DFT results

r2SCAN gives Ca2ScTaO6 (space group R-3) a harmonic average of the effective mass of holes over crystal directions of 0.757 m₀.
PBEsol gives V₆PtIn (space group Pm-3) an atomic volume of 14 A^3/atom.
PBEsol predicts that NaAsTe₂ (space group R3m) has an electron effective mass of 0.11 m₀.
r2SCAN predicts that Ta₃VGa₄ (space group Cm) has an atomic volume of 16 A^3/atom.
GLLB-SC gives GaAl₃N₄ (space group P3m1) (uniaxially strained by +2.4% along [0001], zero transverse strain) a calculated direct band gap of 4.914 eV. Experiment gives Al0.75Ga0.25N (alloy, wurtzite, P63mc) a band gap of 5.25 eV (film, 300 K, deep-UV photoluminescence).
PBEsol gives TiSiC₂ (space group P3m1) (P = 9 GPa) a lowest q = 0 optical phonon frequency ν_opt (minus sign if imaginary) of 212.9 cm⁻¹, a mean phonon thermal conductivity κph at a temperature of 300 K of 82.33 W m-1 K-1, a κph(300 K) perpendicular to the c axis of 96.62 W m-1 K-1, a lattice thermal conductivity κL along c at room temperature of 53.75 W m-1 K-1 and a direction-averaged lattice contribution to the thermal conductivity at room temperature with every element isotopically pure of 87.36 W m-1 K-1.
TM predicts that GaPS₂Se₂ (space group C2) has an atomic volume of 24 A^3/atom.
SevenNet-0 (machine-learned potential) predicts that Si₇C (space group Cm) has an atomic volume of 17 A^3/atom.